## CrFeCu4Ge2 (R-3m)
DFT-PBEsol results
net magnetic moment: 0.80 μB/atom

## Hf₄Ta₃ (Imm2, orthorhombic), under 3 GPa
DFT (LDA) results
lattice constant a: 2.849 Å
lattice constant b: 4.629 Å
lattice constant c: 19.98 Å
density: 15.84 g/cm³
mean distance to the nearest neighbour: 2.799 Å
shortest distance from Hf to its first shell of neighbours: 2.779 Å

## ordered InGa₀.₅Al₀.₅O₃ (P6̄m2, hexagonal)
HSE06@PBE results
theoretical band gap: 3.72 eV

## Be₂Si (Fm3̄m, cubic), biaxial ε∥ = -1%, (001) plane
RPBE+D3 results
volume: 11.9 Å³/atom

## RbLaAl₂Ge₂ (Pmm2, orthorhombic)
DFT (LDA) results
remark: doubtful: it includes the strain energy of another functional's geometry
formation energy: -0.28 eV/atom

## ordered Ge₀.₁₂₅Si₀.₈₇₅ (Pmm2, orthorhombic), under 3 GPa
DFT-PBEsol results
theoretical band gap: 0.35 eV

## Cd₃InAlO₆ (R3m, rhombohedral)
DFT-r2SCAN results
remark: doubtful: it includes the strain energy of another functional's geometry
formation energy: -1.56 eV/atom

## InSe, two-dimensional (2D) nanosheet, under an in-plane biaxial strain of +2%
DFT-r2SCAN results
energy relative to the unstrained cell: 4.763 meV/atom
mean in-plane stress, positive in tension: 0.673 N/m

## Mn3RhN (Pm-3m), at 6 GPa
DFT (LDA) results
lattice constant a: 3.657 Å
density: 9.562 g/cm³
mean distance to the nearest neighbour: 1.980 Å
shortest distance from Mn to its first shell of neighbours: 1.829 Å
longest distance from Mn to its first shell of neighbours: 1.829 Å
change in volume: -1.681 %

## BaPbSn₂O₆ (P4/mmm, tetragonal)
DFT-PBEsol results
volume: 13.8 Å³/atom

## ordered NbWSe₂.₅Te₁.₅ (P3m1, trigonal)
LDA+SOC results
density of states within about 0.4 eV of the Fermi level: 0.438 states/eV per atom

## Cd₂ZnSe₃ (I4̄m2, tetragonal), biaxial ε∥ = -3%, (001) plane
DFT-PBE results
theoretical band gap: 0.56 eV
expt.: unstrained Cd2ZnSe3 (alloy, P63mc): band gap 1.99 eV (295 K, photoluminescence)

## AuFe (R3̄m, rhombohedral), with the lattice vectors of NiFe
SCAN results
density of states within about 0.2 eV of the Fermi level: 0.605 states/eV per atom
mean Fermi velocity: 5.586 10⁵ m/s
spin polarisation near the Fermi level: -63.90 %
largest spin moment on one atom: 2.598 μB
expt.: AuFe (P4/mmm): ordered moment 2.5 μB (film, for Fe)

## ordered MgSe₀.₂₅Te₀.₇₅ (P4̄m2, tetragonal), biaxial ε∥ = +1.5%, (100) plane
DFT-PBEsol results
energy relative to the unstrained cell: 2.572 meV/atom
mean in-plane stress, positive in tension: 0.897 GPa

## Si₂CGe (Cm, monoclinic)
DFT-PBE results
density of states within about 0.2 eV of the Fermi level: 0.120 states/eV per atom

## KMn₂F₇ (Cmmm, orthorhombic)
PBE+U results
lattice constant a: 6.246 Å
lattice constant b: 12.18 Å
lattice constant c: 3.858 Å

## ordered Ge₂.₅Si₀.₅N₄ (R3̄m, rhombohedral), biaxial ε∥ = -2%, (101̄0) plane
DFT-PBEsol results
energy relative to the unstrained cell: 14.56 meV/atom
mean in-plane stress, positive in tension: -12.17 GPa

## ordered Sn₀.₇₅Ge₀.₂₅O₂ (Pmmm, orthorhombic)
SevenNet-l3i5 (machine-learned potential) results
energy relative to the Immm order: 18.87 meV/atom

## TaRuIrCo (Pmmm, orthorhombic)
DFT-r2SCAN results
density of states within about 0.2 eV of the Fermi level: 0.808 states/eV per atom
mean Fermi velocity: 3.992 10⁵ m/s

## Ba₂ZnBiSb (Ima2, orthorhombic), +2.4% equibiaxial strain in (100), other strain components zero
DFT-PBE results
mean electron effective mass: 0.68 m_e

## Sn₂Mo₂N₅F₅ (Pm, monoclinic)
DFT-PBEsol results
lattice constant a: 6.805 Å
lattice constant b: 3.938 Å
lattice constant c: 8.127 Å
density: 4.774 g/cm³
mean distance to the nearest neighbour: 1.930 Å
β of the conventional cell: 108.3 °

## Rh₂CdGe₃ (Fmm2, orthorhombic)
DFT-PBE results
density of states within about 0.2 eV of the Fermi level: 0.459 states/eV per atom

## Ni2CuSn (Amm2), at 6 GPa
CHGNet 0.3.0 (machine-learned potential) results
volume: 12.8 Å³/atom
expt.: Ni2CuSn (Fm-3m) at ambient pressure: volume 13.05 Å³/atom (diffraction)

## FeCoB (Pbcm, orthorhombic), uniaxially strained by -0.75% along [001]
DFT-PBE results
lattice constant a: 5.037 Å
lattice constant b: 5.042 Å
lattice constant c: 4.173 Å
density: 7.870 g/cm³
mean distance to the nearest neighbour: 2.128 Å
shortest distance from B to its first shell of neighbours: 2.086 Å